## double perovskite TaAlSr<sub>2</sub>O<sub>6</sub>
PBE results
unit cell dimension a: 7.860 Å
observed: a = 7.795 Å (polycrystal)

## Sr3CrN3 in P63/m
PW91 results
average DOS within approximately ±0.4 eV of the Fermi level: 0.261 states/eV per atom

## Mg<sub>4</sub>P<sub>2</sub>Se in P4/mmm, neutral vacancy on the P sublattice (V<sub>P</sub>), vs. pure elements, 28 atoms/cell
PET-OMat-S (machine-learned potential) results
formation energy: 0.52 eV

## ZrO2 in Pca21, (100) surface, 7.9 Å film
PBEsol results
remark: doubtful: the cells may differ in a second way, such as a distortion that only some of them made, so their differences needn't come from the stated change
average nearest-neighbor distance: 2.021 Å
closest atom–atom distance: 2.015 Å

## (100)-oriented Fe<sub>2</sub>CaPAs surface in I4mm, 3.8 Å slab
LDA results
remark: doubtful
work function Φ: 4.40 eV

## GeBi2Sb2Te7 in P3m1, neutral Ge-on-Bi antisite (site 1 of 2), 36-atom cell, from the pure elements
PET-OMAD-S (machine-learned potential) results
remark: doubtful: it includes the strain energy of another functional's geometry
formation energy: 0.70 eV

## (111)-oriented L12 Zn<sub>3</sub>Ti surface in Pm-3m, 11.1 Å slab
PBE results
average DOS within approximately ±0.2 eV of the Fermi level: 0.825 states/eV per atom

## vacancy-ordered double perovskite SnRb<sub>2</sub>Cl<sub>6</sub>, Al atom occupying a Sn lattice site (Al<sub>Sn</sub>), 1/4 substitution
r2SCAN results
calculated largest spacing between adjacent energy levels near the Fermi level: 2.958 eV
calculated E<sub>gap</sub> (HOMO-LUMO): 0.000 eV
observed: undoped SnRb2Cl6 (Fm-3m): optical gap = 4.42 eV (powder, diffuse reflectance)

## W2GeSi3 in Amm2
PBE results
unit cell dimension a: 4.608 Å
unit-cell parameter b: 4.609 Å
lattice parameter c: 7.969 Å

## (010)-oriented Ta<sub>2</sub>O<sub>5</sub> surface in Cmmm, 13.1 Å slab
PBE results
surface energy: 0.59 J/m²

## In<sub>2</sub>ZnTe<sub>3</sub>Se in Cm
PET-OMat-S (machine-learned potential) results
volume: 33.7 Å³/atom

## ordered GaSb<sub>0.5</sub>As<sub>0.25</sub>P<sub>0.25</sub> in P-42m
r2SCAN results
calculated density: 5.216 g/cm^3
average nearest-neighbor distance: 2.481 Å
unit cell dimension a: 5.841 Å
lattice parameter c: 5.863 Å
mean bond length at the As site for 4-fold coordination: 2.495 Å
mean bond length at the Sb site for 4-fold coordination: 2.608 Å

## HfSeTe in P3m1, neutral vacancy on the Se sublattice (V<sub>Se</sub>), calculated in a cell of 27 atoms
r2SCAN+D3(BJ) results
average DOS within approximately ±0.4 eV of the Fermi level: 0.385 states/eV per atom

## Pd<sub>3</sub>Ir in Pm-3m
MACE-MPA-0 (machine-learned potential) results
K<sub>0</sub>: 203 GPa

## Li2Fe2PSb in P4mm
PBEsol results
net spin moment: 0.09 Bohr magnetons per atom

## ordered W<sub>0.5</sub>Mo<sub>0.5</sub>SSe in Pm
GFN1-xTB (tight binding) results
remark: doubtful: it relaxed to a cell whose proportions differ from the given one's by over 8%
K<sub>0</sub>: 55 GPa

## R-Nb2O5 in C2/m, (100) surface, 12.9 Å film
LDA results
valence band maximum below the vacuum level: 6.12 eV
observed: Nb2O5 (phase not stated): ionisation energy = 7.79 eV

## NaK<sub>2</sub>Cl<sub>3</sub> in P-3m1, Se atom occupying a Cl lattice site (Se<sub>Cl</sub>) (next to 6 K), 1/12 substitution
PBEsol results
unit cell dimension a: 4.244 Å
lattice parameter c: 10.74 Å
⟨d<sub>NN</sub>⟩ (dopant site, 6-fold coordination): 3.199 Å
ΔV/V (per-atom volumes): 1.644 %

## (010)-oriented ordered Mg<sub>0.5</sub>Zn<sub>0.5</sub>O surface in Cmmm, 3.9 Å slab
rigid-ion Morse (force field) results
surface energy: 3.03 J/m²

## (10-10)-oriented AgCoSb<sub>2</sub> surface in P-3m1, 13.9 Å slab
LDA results
average nearest-neighbor distance: 2.551 Å
geometric slab thickness excluding atomic radii: 12.54 Å
closest atom–atom distance: 2.455 Å

## (11-20)-oriented GaInAsBi surface in P3m1, 8.7 Å slab
PBEsol results
calculated band gap E<sub>g</sub>: 0.73 eV

## In<sub>3</sub>As<sub>2</sub>Sb in I-4m2, neutral As self-interstitial (As<sub>i</sub>), calculated in a cell of 30 atoms
PBEsol results
displacement d<sub>max</sub> of the most displaced host atom: 0.945 Å

## Ti<sub>2</sub>ZrBa<sub>3</sub>O<sub>9</sub> in Amm2, neutral vacancy on the Ba sublattice (V<sub>Ba</sub>) (site 1 of 2), calculated in a cell of 30 atoms
r2SCAN results
net spin magnetic moment per cell: 1.997 μ_B
max. atomic spin moment m<sub>s</sub>: 0.219 μ_B

## SiGeO4 in P21/c
PBE results
volume: 8.2 Å³/atom